* cubic perovskite CsCdCl3: PBE0 calculated band-gap energy 3.51 eV; vs measured: CsCdCl3 (P63/mmc): optical gap = 4.75 eV (optical absorption)
* Hf2CO (R3m, rhombohedral): AM05 calculated band-gap energy 0.00 eV
* CrB-type NbB, shear strain of +1.12% between the [010] and [001] directions: DFT (LDA) calculated band-gap energy 0.00 eV; vs measured: unstrained NbB (B_f, Cmcm): band gap = 0 eV (a metal, no gap)
* GaB3P4 (P-43m, cubic): DFT-PBEsol calculated band-gap energy 0.28 eV
* zinc-blende BP (F-43m, cubic), +2% [111] uniaxial strain, lateral dimensions fixed: DFT (LDA) calculated band-gap energy 1.11 eV; vs measured: unstrained BP (F-43m): band gap = 2.1 eV
* fluorite-type SiO2 (Fm-3m, cubic): rSCAN calculated band-gap energy 2.37 eV; vs measured: SiO2 (amorphous, fused silica): band gap = 8.9 eV
* greenockite (CdS), at 1.5 GPa: HSE06@PBE calculated band-gap energy 2.17 eV; vs measured: CdS (hexagonal, P63mc) at ambient pressure: band gap = 2.42 eV
* α-AlF3 (R-3c, rhombohedral), biaxial ε∥ = +3%, (0001) plane: BLYP (remark: doubtful) calculated band-gap energy 6.95 eV; vs measured: unstrained AlF3 (R-3c): band gap = 11.0 eV (approximate value)
* Cu3Sn (Fm-3m), on the lattice of Cu3Al: DFT-PBE calculated band-gap energy 0.00 eV; vs measured: unstrained Cu3Sn (phase not stated): band gap = 0 eV (a metal, no gap)
* potassium lanthanum sulfide (KLaS2) (R-3m, rhombohedral), biaxial ε∥ = +4.5%, (0001) plane: DFT (LDA) calculated band-gap energy 2.61 eV; vs measured: KLaS2 (R-3m): optical gap = 3.82 eV (at room temperature, from the photoluminescence excitation spectrum, on a lightly Eu-doped single crystal)
* aluminum nitride (AlN), biaxial ε∥ = +4.5%, (0001) plane: DFT-PBEsol calculated band-gap energy 3.20 eV; vs measured: unstrained AlN (wurtzite, P63mc): band gap = 6.2 eV (298 K)
* L12 AuCu3 (Pm-3m), at 12 GPa: DFT (LDA) calculated band-gap energy 0.00 eV; vs measured: AuCu3 (Pm-3m) at ambient pressure: band gap = 0 eV (a metal, no gap)
* HgZnSeTe (R3m, rhombohedral): MS2 calculated band-gap energy 0.00 eV
* potassium telluride (K2Te) (Fm-3m, cubic): DFT-HSE06 calculated band-gap energy 2.91 eV
* B1 ZnTe: DFT-PBE calculated band-gap energy 0.00 eV; vs measured: ZnTe (sphalerite, F-43m): band gap = 2.25 eV (at Γ)
* TiAl3-type NbGa3, biaxial ε∥ = -1.5%, (001) plane: DFT-PBE calculated band-gap energy 0.00 eV